First-principles data

Compound, Symmetry, Functional, r2SCAN+U volume at 300 K including vibrational effects [Å^3/atom], measured
alpha-CuI2O6, -, "r2SCAN+U, at 300 K with vibrations", 15.03, -
hexagonal rubidium manganese bromide (RbMnBr3), "P63cm, No. 185", "r2SCAN+U+rVV10, at 300 K with vibrations", 31.70, RbMnBr3 (P63/mmc): volume 31.55 Å³/atom (diffraction)
popovite (Cu5O10As2), -, "r2SCAN+U, at 300 K with vibrations", 11.71, -
orthorhombic magnesium cobalt vanadium oxide (Mg2CoV2O8), "Cmce, No. 64", "r2SCAN+U, at 300 K with vibrations", 11.15, -
beta-CuB4O7, -, "r2SCAN+U, at 300 K with vibrations", 7.54, -
monoclinic lithium chromium titanium oxide (Li4Cr5Ti3O16), "P2/m, No. 10", "r2SCAN+U, at 300 K with vibrations", 10.33, -
Na4CuO3, Cc, "r2SCAN+U, at 300 K with vibrations", 14.71, -
orthorhombic titanium vanadium oxide (Ti2VO4), "Cmmm, No. 65", "r2SCAN+U, at 300 K with vibrations", 10.81, -
Ba4Ag2O7, P21/c, "r2SCAN+U, at 300 K with vibrations", 17.54, -